Computed values

We ran SevenNet-l3i5 (machine-learned potential) on GaAl4N5 (No. 82) and found that its shear modulus (Hill average) is 108.6 GPa, its Young's modulus (Hill average) is 274.3 GPa, its elastic constant C11 is 308.4 GPa, its elastic constant C12 is 116.3 GPa, its elastic constant C13 is 153.3 GPa and its elastic constant C33 is 272.1 GPa.
We ran PET-OMAD-S (machine-learned potential) on InAl4As3Sb2 (Imm2) and found that its elastic Debye temperature is 287.7 K.
When TiPt2Se6 (No. 164) (at 2 GPa) is calculated with r²SCAN+D3(BJ), the theoretical band gap is 0.0 eV.
When RhB (Immm) is calculated with vdW-DF-C09, the volume is 11 Å³ per atom.
We ran HSE on HfSi2GeO8 (No. 65) and found that its theoretical smallest direct gap is 5.114 eV.
When WTe3Se8 (No. 166) (at 4 GPa) is calculated with rev-vdW-DF2, the lowest optical phonon at the zone centre (negative if imaginary) is 45.71 cm⁻¹.
When In3AuSb4 (I-42m) is calculated with MACE-MPA-0 (machine-learned potential), the bulk modulus is 41 GPa.
When La2C2P4ClF (No. 6) is calculated with GGA-PBEsol, the volume is 21 Å³ per atom.
We ran HSE06+D3(BJ) on TaV2S5Se (No. 156) and found that its theoretical band gap is 0.0 eV.
When antiperovskite Sr3SnO is calculated with GGA-PBEsol, the volume is 26 Å³ per atom.
We ran r²SCAN on Ba3HfTi2O9 (No. 164) and found that its density is 6.901 g/cm³, its mean distance to the nearest neighbour is 2.165 Å, its lattice constant a is 5.730 Å, its lattice constant c is 7.025 Å and its mean distance from Ti to its 6 nearest neighbours is 1.996 Å.
We ran GGA-PBEsol on InHHfF6 (P1) and found that its theoretical band gap is 4.3 eV.
We ran HSE on rhombohedral perovskite lanthanum gallium oxide (at 15 GPa) and found that its volume is 11 Å³ per atom. When LaGaO3 (R-3c) at ambient pressure is measured, the volume is 11.91 Å³/atom (diffraction).
We ran GGA-PBEsol on NaBaLaBr6 (P3) (remark: without LO-TO splitting) and found that its top optical phonon is 142 cm⁻¹.
We ran GGA-PBEsol on Cd4HgSSe4 (R3m) (+0.8% biaxial strain in the (0001) plane) and found that its energy relative to the unstrained cell is 0.957 meV/atom and its mean in-plane stress, positive in tension is 0.693 GPa.
We ran SG4 on H2AlCl5 (P1) and found that its mean electronic relative permittivity is 2.336 and its long-wavelength refractive index (mean over directions) is 1.528.
We ran GGA-PBEsol on SnSi3Ge4 (No. 156) (at 0.5 GPa) and found that its volume is 23 Å³ per atom.
We ran PET-OMAD-S (machine-learned potential) on Cu2HgSiSe4 (I-42m) (-4.5% biaxial strain in the (001) plane, other dimensions held) and found that its energy relative to the unstrained cell is 46.75 meV/atom and its mean in-plane stress, positive in tension is -8.450 GPa.
When plumbous oxide (No. 225) is calculated with HISS+SOC, the theoretical band gap is 0.2 eV. In the lab, PbO (tetragonal, P4/nmm) shows a band gap of 1.9 eV (indirect).
We ran LDA on Cd2HgZnTe4 (No. 160) and found that its energy of formation is -0.2 eV per atom.
When Li3ClI2 (No. 44) ((001) biaxial strain, ε = -0.75%) is calculated with HSE06+BSE, the refractive index at 589 nm with excitons is 1.986.
When TiHfO4 (No. 88) is calculated with SevenNet-0 (machine-learned potential), the lowest optical phonon at the zone centre (negative if imaginary) is 117.7 cm⁻¹.
We ran LDA on Hf2NbSe2Te4 (P3m1) (+1.5% uniaxial strain along [11-20]) and found that its volume is 26 Å³ per atom.
We ran SevenNet-l3i5 (machine-learned potential) on BeMgCd2Te4 (P-42m) and found that its energy of formation is -0.5 eV per atom.